{"formula": "In4GaScN6", "sg": "Cm", "xc": "r²SCAN", "average distance from the Sc site to its 4 nearest neighbors [Å]": 2.095}
{"formula": "Eu2STe", "sg": "P4/mmm", "xc": "MACE-MPA-0 (machine-learned potential)", "formation energy [eV per atom]": -1.81}
{"formula": "PbAs2S2Te2", "sg": "R-3m", "xc": "LDA", "remark": "doubtful: the gap is so narrow that the bands may be inverted", "effective mass of electrons [m0]": 0.08}
{"formula": "beta-NaS", "case": "+3% biaxial strain in the (0001) plane", "xc": "r²SCAN", "remark": "doubtful", "orientationally averaged effective hole mass (harmonic average) [m0]": 1.086}
{"formula": "BiSbTe3", "sg": "R3m", "case": "R3m order with 50% unlike pairs", "xc": "PBE+D3(BJ)", "ΔE relative to the P21/m configuration [meV/atom]": 0.419}
{"formula": "ordered WGe0.5Si1.5", "sg": "I41md", "xc": "MACE-MPA-0 (machine-learned potential)", "Hill shear modulus [GPa]": 179.3, "Young's modulus (Voigt–Reuss–Hill average) [GPa]": 440.3, "C11 [GPa]": 557.9, "C12 [GPa]": 102.8, "C13 [GPa]": 136.5, "C33 [GPa]": 561.9}
{"formula": "Ti2TaVSi4", "sg": "Pmmm", "case": "-1.2% uniaxial strain along [100]", "xc": "GGA-PBEsol", "d_max from Ta to its first coordination shell [Å]": 2.889, "mean strain normal to the load axis [%]": 0.450}
{"formula": "ordered Hf0.5Zr0.5N", "sg": "P3m1", "xc": "PET-OMat-S (machine-learned potential)", "Hill shear modulus [GPa]": 141.1, "Young's modulus (Voigt–Reuss–Hill average) [GPa]": 353.1, "C11 [GPa]": 450.1, "C12 [GPa]": 142.3, "C13 [GPa]": 116.2, "C33 [GPa]": 479.0}
{"formula": "TiW4", "sg": "C2/m", "xc": "EAM (force field)", "bulk modulus B_0 [GPa]": 240}
{"formula": "TiTaGe2", "sg": "Pmm2", "xc": "r²SCAN", "density of states N(E) averaged over approximately E_F ± 0.2 eV [states/eV per atom]": 0.403, "Fermi velocity averaged over the Fermi surface [10⁵ m/s]": 6.715}
{"formula": "spinel Mg2VO4", "case": "no spin", "xc": "LDA", "lattice parameter a [Å]": 8.240, "D_calc [g/cm3]": 3.883, "mean nearest-neighbor separation [Å]": 1.871, "observed": "Mg2VO4 (spinel, Fd-3m): a = 8.386 Å, density = 3.66 g/cm³ (X-ray density)"}
{"formula": "SrHgPBr", "sg": "Pmm2", "xc": "r2SCAN+D3(BJ)-ATM", "remark": "without LO-TO splitting", "highest optical phonon frequency at Γ [1/cm]": 349}
{"formula": "Mn3O4", "sg": "I41/amd", "case": "-1% biaxial strain in the (100) plane", "xc": "GGA-PBEsol", "remark": "not the ground state", "average volume per atom [Å³ per atom]": 10.9, "observed": "unstrained Mn3O4 (I41/amd): volume = 11.22 Å³/atom (diffraction)"}
{"formula": "Mg2ZnO3", "sg": "I4/mmm", "case": "+1.6% uniaxial strain along [100], other dimensions held", "xc": "LDA", "strain energy [meV/atom]": 2.427, "stress along the uniaxial loading direction (positive for tension) [GPa]": 5.208}
{"formula": "Ga5AlAs6", "sg": "Cm", "xc": "GFN1-xTB (tight binding)", "bulk modulus B_0 [GPa]": 54}
{"formula": "CoRuAl", "sg": "F-43m", "xc": "GGA-PBEsol", "wavenumber of the lowest-lying optical phonon at the Brillouin zone centre (negative if imaginary) [1/cm]": 170.8}